DFT results

Formula; Symmetry; System; Theory; Remark; Result; measured
Zr3ON; R3c; -; WC; doubtful: it includes the strain energy of another functional's geometry; formation energy -1.93 eV per atom; -
Ca4Al6O13; I-43m; Ni substituting for Al, 1 in 12; LDA; doubtful: it includes the strain energy of another functional's geometry; substitution energy 7.43 eV; -
monoclinic CdZn3Se2Te2(010); No. 8; 6.3 Å thick film; r²SCAN+D3(BJ); -; surface energy 0.44 J/m²; -
SrMnSi; -; (100) film, about 10 Å thick (on the ordered crystal's own axes), with La for the outermost Sr; r²SCAN; -; net magnetic moment 0.65 μB per atom; -
orthorhombic FeCoNi4(110); No. 25; 8.0 Å thick film; HSE06; -; "density of states within about 0.2 eV of the Fermi level 0.276 states/eV per atom; spin polarisation near the Fermi level -7.53 %; largest spin moment on one atom 3.318 μB"; -
FeSn2; Fmmm; Y substituting for Sn (site 1 of 2), 1 in 24; r²SCAN; -; substitution energy -1.21 eV; -
tetragonal Y4CS3(100); No. 139; 5.4 Å thick film; r²SCAN; -; density of states within about 0.2 eV of the Fermi level 0.376 states/eV per atom; -
orthorhombic MgSc6Cu5; No. 65; -; GGA-PBEsol; -; bulk modulus 87 GPa; -
orthorhombic MgCd2STe2(010); No. 44; 19.9 Å thick film; HSE06; -; electron affinity 3.89 eV; -
monoclinic iron(III) arsenate; -; -; r²SCAN+rVV10; not the ground state; largest spin moment on one atom 3.973 μB; ordered moment = 4.01 μB (for Fe, 4.2 K, time-of-flight neutron powder diffraction)
tetragonal Rh2Pt3(101); No. 139; 8.1 Å thick film; vdW-DF2; -; density of states within about 0.2 eV of the Fermi level 1.936 states/eV per atom; -
Mg4Ir2GeSi; P-6m2; (11-20) surface, 4.2 Å film; PET-OMat-S (machine-learned potential); -; surface energy 1.09 J/m²; -
orthorhombic Bi2P2TeS; No. 31; -; GGA-PBEsol; -; "density 7.229 g/cm³; mean distance to the nearest neighbour 2.667 Å; lattice constant a 3.783 Å; lattice constant b 7.865 Å; lattice constant c 9.875 Å; mean distance from Te to its 4 nearest neighbours 3.088 Å"; -
trigonal TaNbN(10-10); No. 164; 10.7 Å thick film; r²SCAN; -; calculated band gap 0.00 eV; -
monoclinic SrTlO2Br(010); No. 11; 8.7 Å thick film; GGA-PBEsol; -; ionization potential 5.54 eV; -
rhombohedral La2Rh3Al; No. 166; neutral La-on-Al antisite, 24-atom supercell, referenced to the pure elements; PET-OMAD-S (machine-learned potential); -; formation energy 1.75 eV; -